At the r²SCAN level, MgLiH3 [R3c, No. 161] shows an atomic volume of 9 Å³ per atom. At the r²SCAN+D3(BJ) level, 1T-HfSe2 [P-3m1] (-1% uniaxial strain along [0001]) shows an atomic volume of 25 Å³ per atom. According to DFT-LDA, Cd2Zn4S3Se3 [P3m1] (+1% biaxial strain in the (10-10) plane) has an atomic volume of 22 Å³ per atom. At the DFT-LDA level, Ga3NPAs [Imm2, No. 44] shows an atomic volume of 17 Å³ per atom. According to GGA-PBEsol, Ag2PtPd5 [Immm, No. 71] has an atomic volume of 15 Å³ per atom. According to r²SCAN+D3(BJ), AlInO3 [C2/m, No. 12] has an atomic volume of 11 Å³ per atom. At the r²SCAN+SOC level, Sc2Te [I4/mmm, No. 139] (+1.5% biaxial strain in the (001) plane) shows an atomic volume of 23 Å³ per atom. At the PET-OMat-S+D3(BJ) (machine-learned potential) level, Bi4SOSe2Cl4 [Cm, No. 8] (+1.5% uniaxial strain along [001]) (remark: doubtful: it relaxed to a cell whose proportions differ from the given one's by over 8%) shows an atomic volume of 27 Å³ per atom. At the MACE-MPA-0 (machine-learned potential) level, Pb2FeKO6 [R3, No. 146] (remark: not the ground state; doubtful: it relaxed to a cell whose proportions differ from the given one's by over 8%) shows an atomic volume of 15 Å³ per atom. According to r²SCAN+SOC, Ga4N3As [P3m1, No. 156] (+1.5% uniaxial strain along [1-100]) has an atomic volume of 14 Å³ per atom. According to r²SCAN, SnGe [P-3m1] (-0.8% biaxial strain in the (0001) plane) has an atomic volume of 29 Å³ per atom. At the r²SCAN level, AlB5P5As [Pm, No. 6] shows an atomic volume of 13 Å³ per atom. At the PET-OMAD-S (machine-learned potential) level, Na2Ga2S3Se [C2] shows an atomic volume of 23 Å³ per atom. At the Stillinger-Weber (force field) level, ZnCd3S4 [P-43m, No. 215] (at 1.5 GPa) shows an atomic volume of 23 Å³ per atom. At the PBEsol+U level, Zn5MgSe4Te2 [P3m1, No. 156] shows an atomic volume of 25 Å³ per atom. According to GGA-PBEsol, fcc palladium (+2.4% uniaxial strain along [110]) has an atomic volume of 15 Å³ per atom. When unstrained Pd (Fm-3m) is measured, the volume is 14.75 Å³/atom (diffraction). At the r²SCAN+rVV10 level, ReK2RbO4 [I-4, No. 82] (+1.6% biaxial strain in the (001) plane) shows an atomic volume of 19 Å³ per atom. At the MACE-MPA-0 (machine-learned potential) level, PbTa2 [I4/mmm, No. 139] (-2.4% biaxial strain in the (110) plane) shows an atomic volume of 19 Å³ per atom. According to r²SCAN, MgScPdZn [Imm2] has an atomic volume of 17 Å³ per atom. At the r²SCAN level, MgK2GeTe4 [I-42m, No. 121] shows an atomic volume of 34 Å³ per atom. According to SOGGA, Hg2GeSiAs4 [I-4, No. 82] (+2% uniaxial strain along [001]) has an atomic volume of 24 Å³ per atom. According to rVV10, BiAsSe [C2/m, No. 12] (at 1 GPa) has an atomic volume of 28 Å³ per atom. According to GGA-PBEsol, Al4InN2P3 [R3m, No. 160] (+2% biaxial strain in the (10-10) plane) has an atomic volume of 18 Å³ per atom. According to PET-OMat-S (machine-learned potential), K6O2S [P-31m, No. 162] has an atomic volume of 32 Å³ per atom. According to r²SCAN+D3(BJ), Se4I4Br3Cl [P1] has an atomic volume of 37 Å³ per atom. At the r²SCAN level, molybdenum dinitride [P-6m2, No. 187] (-3% biaxial strain in the (0001) plane) shows an atomic volume of 9 Å³ per atom. At the MS2 level, Al5Nb3 [Cmmm, No. 65] shows an atomic volume of 16 Å³ per atom. According to GGA-PBEsol, ZnMg2S3 [P63/mcm, No. 193] has an atomic volume of 18 Å³ per atom. At the r²SCAN level, Rb2Au6SiGe [R3m] shows an atomic volume of 24 Å³ per atom. At the MS-B86bl level, SnZr6Zn [P-6m2, No. 187] shows an atomic volume of 21 Å³ per atom. According to HSE, Sr2YFeO6 [Fm-3m] (remark: not the ground state) has an atomic volume of 13 Å³ per atom. At the HSE level, Al2CdTe2Se2 [C2, No. 5] shows an atomic volume of 30 Å³ per atom.